DFT results

α-quartz SiO₂, -1.5% biaxial strain in the (0001) plane by vdW-DF-cx -> lowest q = 0 optical phonon frequency ν_opt (minus sign if imaginary) 133.4 cm^-1
ZrPbO₃ in Amm2, +2% biaxial strain in the (001) plane by MACE-MPA-0 (machine-learned potential) -> V/N 15.6 Å³ per atom [experiment: unstrained ZrPbO3 (Amm2): volume 14.36 Å³/atom (diffraction)]